Compound	Space group	Case	Method	Remark	Result	measured
LuTa7O19 (lutetium tantalum oxide)	P-6c2, #188	-	DFT (r2SCAN)	without LO-TO splitting	top zone-centre optical mode 991 1/cm	-
trippkeite (copper(II) metaarsenite)	-	-	DFT (r2SCAN)	-	root-mean-square displacement of copper along the c axis at 298 K 0.075 Å; rms displacement of Cu perpendicular to c at 298 K 0.132 Å; root-mean-square displacement of arsenic along the c axis at 298 K 0.104 Å; rms displacement of As perpendicular to c at 298 K 0.128 Å; root-mean-square displacement of oxygen along the c axis at 298 K 0.089 Å; rms displacement of O perpendicular to c at 298 K 0.157 Å	-
CaSn2O5	Cmcm	at 600 K	DFT (r2SCAN)	-	phonon frequency at which cumulative κ_lat reaches 50% of the total 71 1/cm; phonon frequency at which cumulative κ_lat reaches 90% of the total 388 1/cm	-
delafossite silver aluminium oxide	R-3m, #166	-	DFT (r2SCAN)	without LO-TO splitting	top zone-centre optical mode 712 1/cm	highest zone-centre phonon = 711 cm⁻¹ (3-layer polytype, powder, Raman)
manganese(II) tantalate	Pbcn, #60	at 300 K	r2SCAN+U	-	frequency below which phonons contribute 50% of κL in 100 nm grains 72 1/cm; frequency below which phonons contribute 90% of κL in 100 nm grains 269 1/cm	-
dysprosium hexacyanocobaltate(III)	P63/mmc, #194	-	DFT (r2SCAN)	-	root-mean-square displacement of Dy along one axis at 0 K 0.033 Å; root-mean-square displacement of Co along one axis at 0 K 0.038 Å; root-mean-square displacement of C along one axis at 0 K 0.065 Å; root-mean-square displacement of N along one axis at 0 K 0.081 Å	-
ZrSiTe	P4/nmm	-	DFT (r2SCAN)	-	ωp 3.5 eV; vF,rms 0.70 ×10⁶ m/s; density of states at the Fermi level for both spins 0.22 per eV per atom; electron-phonon coupling parameter λep 0.20; transport e-ph coupling strength (λtr) 0.22; energy below which phonons contribute 50% of the transport coupling constant λtr 27 meV	-
HfTi3O8 (hafnium titanium oxide)	P-1, #2	-	DFT (r2SCAN)	-	vibrational free energy at 50 K 74 meV/atom; vibrational free energy at 100 K 73 meV/atom; vibrational free energy at 200 K 66 meV/atom; vibrational free energy at 298 K 53 meV/atom; vibrational free energy at 600 K -22 meV/atom; vibrational free energy at 1000 K -177 meV/atom	-